DFT results

crystal	space group	case	theory	remark	result	measured
Pb3ZnS3Te	R3m	-	PET-MAD-S 1.6 (machine-learned potential)	without LO-TO splitting	highest-frequency Γ mode without LO–TO splitting 289 cm^-1	-
CCuNSe	P6_3mc, hexagonal	-	RS-DDH	-	calculated E_g 3.5 eV	-
Al2GaN3	P6_3mc, hexagonal	P = 12 GPa	HSE06+BSE	-	refractive index n at 589 nm with electron-hole interaction 2.227	Al2GaN3 (alloy, P63mc): refractive index = 2.211 (film, along c, prism coupling at 632.8 nm)
Ga4AlP4Sb	Imm2	-	GFN1-xTB (tight binding)	-	θ_D from the mean sound velocity 344.8 K	-
HP3-S2Si	-	ε_biax = +1.6% in the (001) plane	PET-OMat-S (machine-learned potential)	-	strain energy 0.793 meV/atom; average of the two in-plane principal stresses (tension taken as positive) 0.351 GPa	-
ordered Mg0.5Zn0.5O	P3m1, trigonal	-	SCAN	-	mean atomic volume 12 Å³/atom	-
ordered Cs0.5Na0.5MgSb0.25As0.75	I4mm, tetragonal	ε_biax = -2.4% in the (001) plane	GGA-PBEsol	-	min. optical phonon freq. at Γ (imag. as negative) 53.96 cm^-1	-
InSeTl	P2_1/m, monoclinic	-	r²SCAN	-	highest zone-center phonon frequency of the computed cell 175.2 cm^-1	-
CoSiZn	P2_1/m, monoclinic	-	MACE-MPA-0 (machine-learned potential)	-	formation energy from the elements -0.3 eV atom⁻¹	-
Cs	R-3m, rhombohedral	-	HISS	-	DOS near E_F (about ±0.2 eV) 1.103 states/eV per atom; ⟨v_F⟩ 6.219 10⁵ m/s	-
Pt8Pd	I4/mmm	-	r2SCAN+D3(BJ)-ATM+SOC	-	DOS near E_F (about ±0.2 eV) 1.613 states/eV per atom	-
ordered TiPtGe0.5Si0.5	R3m, rhombohedral	under uniaxial strain of -2.25% in the [0001] direction	PBEsol on HSE06 bands with spin–orbit coupling	-	electron mobility averaged over all directions at 300 K 101.9 cm2/V·s; electron mobility μ_e in the loading direction at T = 300 K 102.2 cm2/V·s; mean electron mobility transverse to the applied stress at 300 K 101.8 cm2/V·s; hole mobility μ_h at 300 K (averaged over directions) 126.0 cm2/V·s; hole mobility parallel to the applied stress at 300 K 224.2 cm2/V·s; mean hole mobility transverse to the applied stress at 300 K 76.95 cm2/V·s	-